Simulation summary

Ga2Pt4CaSr3 (C2, no. 5); HISS; cell volume per atom: 23.2 A^3/atom
AlInZr4 (P-6m2, no. 187); HSE; cell volume per atom: 21.4 A^3/atom
AgTiZr (P4/nmm, no. 129); vdW-DF2; cell volume per atom: 20.4 A^3/atom
K2CsBr3 (P-3m1, no. 164); N12; cell volume per atom: 40.3 A^3/atom
MnP (manganese phosphide) (Cmcm, no. 63); HSE; cell volume per atom: 11.0 A^3/atom; vs measured: MnP (Pnma): volume 12.34 Å³/atom (diffraction)
RbAsH2 (Imm2); PBE0; cell volume per atom: 25.1 A^3/atom
AgLaSrSSe2 (Cmcm, no. 63); r²SCAN; cell volume per atom: 26.5 A^3/atom
SiSe2 (silicon diselenide) (Ibam, no. 72), at 8 gigapascals; DFT-LDA; cell volume per atom: 20.4 A^3/atom; vs measured: SiSe2 (Ibam) at ambient pressure: volume 28.28 Å³/atom (diffraction)
MgBaO2 (P4/nmm, no. 129); SevenNet-l3i5 (machine-learned potential); cell volume per atom: 15.7 A^3/atom
CsCl-type PtSc; GGA-PBEsol; cell volume per atom: 17.3 A^3/atom; vs measured: volume 17.48 Å³/atom (diffraction)
BaClBr (R-3m); SevenNet-0 (machine-learned potential); cell volume per atom: 36.8 A^3/atom
AuZn (R-3m, no. 166), 2/2 superlattice; PET-OMat-S (machine-learned potential); cell volume per atom: 16.7 A^3/atom; vs measured: AuZn (Pm-3m): volume 16.23 Å³/atom (diffraction)